Calculated properties

intermetallic FeRhCu4 (Amm2, No. 38)
functional: PBEsol
v_L (polycrystal): 5.225 km s⁻¹
transverse wave speed c_T in a polycrystalline solid: 2.467 km s⁻¹
elastic-constant Debye temperature T_D: 362.5 K

intermetallic IrPt3Rh4 (R-3m, No. 166), at a pressure of 1.5 GPa
functional: HSE06
remark: without LO-TO splitting
highest optical phonon frequency at Γ: 242 cm-1

intermetallic LaTi2Ir3 (P4/mmm, No. 123)
functional: r2SCAN
formation enthalpy: -0.87 eV atom⁻¹

cadmium mercury selenide Cd3Hg2Se5 (I-4m2, No. 119), +2% strain applied along the [100] axis
functional: Stillinger-Weber (force field)
lowest Γ-point phonon frequency excluding acoustic modes (imaginary reported as negative): 43.46 cm-1

ScTaO4 (I-4m2), -2.25% uniaxial strain along [001], other dimensions held
functional: LDA
theoretical band-gap energy: 2.63 eV

Cs4 S5 Se1 (Cm, No. 8), lattice parameters set to Fr4SeS5 values
functional: r2SCAN+D4
mean high-frequency relative permittivity: 3.488
long-wavelength index of refraction (isotropic average): 1.868

SrAgZn (Imm2)
functional: PBEsol
electronic density of states near the Fermi level (within about 0.2 eV): 0.604 states/eV per atom
Hill shear modulus: 18.01 GPa
Hill Young's modulus E_H: 47.66 GPa
direction-averaged ω_p: 4.324 eV
direction-averaged resistivity scaling figure of merit (ρ_0λ): 15.99 10⁻¹⁶ Ω m²
ν_H: 0.323

intermetallic Ti2Zn2InGa (P-6m2, No. 187)
functional: PBEsol
remark: without LO-TO splitting
highest optical phonon frequency at Γ: 256 cm-1

Hg4 S1 Se1 Te2 (I-42m, No. 121), -2.4% strain applied along the [110] axis
functional: Stillinger-Weber (force field)
remark: without LO-TO splitting
highest optical phonon frequency at Γ: 327 cm-1

intermetallic Al2Cu (Pmmm, No. 47)
functional: BEEF-vdW
remark: doubtful: it relaxed to a cell whose proportions differ from the given one's by over 8%
volume per atom: 14.7 Å³/atom
experimental value: Al2Cu (I4/mcm): volume = 14.96 Å³/atom (diffraction)

CaHg2Cd2S5 (Imm2)
functional: HSE06
remark: without LO-TO splitting
highest optical phonon frequency at Γ: 326 cm-1

Ga4 P4 S1 Zn1 (R3m, No. 160), biaxial ε_∥ = +1.5%, (11-20) plane
functional: vdW-DF2
volume per atom: 22.7 Å³/atom

intermetallic LaAgZn2 (F-43m, No. 216)
functional: HSE06
lowest Γ-point phonon frequency excluding acoustic modes (imaginary reported as negative): 82.22 cm-1

intermetallic CaTi2Pt3 (P4/mmm, No. 123)
functional: MS1
electronic density of states near the Fermi level (within about 0.2 eV): 0.744 states/eV per atom

magnesium cadmium sulfide MgCdS2 (P-4m2, No. 115), biaxial ε_∥ = -2.4%, (001) plane
functional: PET-OMat-S+D3(BJ) (machine-learned potential)
volume per atom: 23.3 Å³/atom

yttrium manganese silicide YMn2Si2 (I4/mmm, No. 139)
functional: mBEEF
net magnetization: 0.90 μB per atom

iron cobalt silicide FeCoSi2 (C2/m, No. 12)
functional: LDA
net magnetization: 0.20 μB per atom

scandium barium tin oxide Sc2BaSnO6 (R3, No. 146)
functional: WC
effective mass of electrons: 0.51 m_e

lithium strontium nitride Li4SrN2 (I41/amd, No. 141)
functional: PBEsol
unit-cell parameter a: 3.787 angstrom
cell length c: 26.70 angstrom
crystallographic density D_x: 2.487 g/cm³
mean nearest-neighbour distance: 2.056 angstrom
experimental value: a = 3.822, c = 27.042 Å (tetragonal Li4SrN2 type, X-ray diffraction)

intermetallic WRuRhPt (Pmmm, No. 47)
functional: SOGGA
theoretical band-gap energy: 0.00 eV

Li1 Na1 O4 Te1 (I-4, No. 82), +2.4% strain applied along the [110] axis
functional: B3LYP
theoretical band-gap energy: 4.86 eV

Cs2KCuF6 (Fm-3m)
functional: evGW0@r2SCAN
theoretical band-gap energy: 6.37 eV

rock-salt ZnO (Fm-3m), +1.5% biaxial strain in the (110) plane
functional: PBEsol
theoretical E_g (direct): 2.088 eV
experimental value: unstrained ZnO (P63mc): band gap = 3.4 eV (0 K)

Al7 P1 Sb6 (I-4m2, No. 119)
functional: PBEsol
remark: doubtful
mean high-frequency relative permittivity: 11.60
isotropic average of the lattice thermal conductivity tensor at 300 K: 20.51 W/m-K
phonon thermal conductivity perpendicular to the c-axis at 300 K: 23.67 W/m-K
direction-averaged lattice contribution to the thermal conductivity at 300 K with every element isotopically pure: 20.80 W/m-K
long-wavelength index of refraction (isotropic average): 3.406

CaMg2N2 (P-3m1), -1.5% uniaxial strain along [0001]
functional: CHGNet 0.3.0 (machine-learned potential)
volume per atom: 13.4 Å³/atom

RbInO2 (R-3m), on the lattice of KInO2
functional: CAM-B3LYP
theoretical band-gap energy: 7.04 eV

intermetallic PtAgCu2 (P2/m, No. 10)
functional: PBEsol
volume per atom: 13.8 Å³/atom

VCo3Al2 (P4/mmm)
functional: r2SCAN+rVV10
volume per atom: 11.5 Å³/atom

intermetallic WPd2 (Immm, No. 71)
functional: PET-MAD-S 1.6 (machine-learned potential)
volume per atom: 14.9 Å³/atom

barium indium oxide Ba3In4O9 (R32, No. 155)
functional: r2SCAN
volume per atom: 15.4 Å³/atom

InSb (indium antimonide) (P21/m, No. 11)
functional: PBEsol
Sb-site bond length averaged over the 12 nearest neighbours: 3.498 angstrom

copper silver cobalt bromide CuAgCoBr4 (I-4, No. 82), +3% strain along [110], no Poisson relaxation
functional: PBEsol+DMFT
maximum dynamically screened moment of a d shell in the paramagnetic state: 2.902 μB
maximum equal-time d-shell moment: 2.922 μB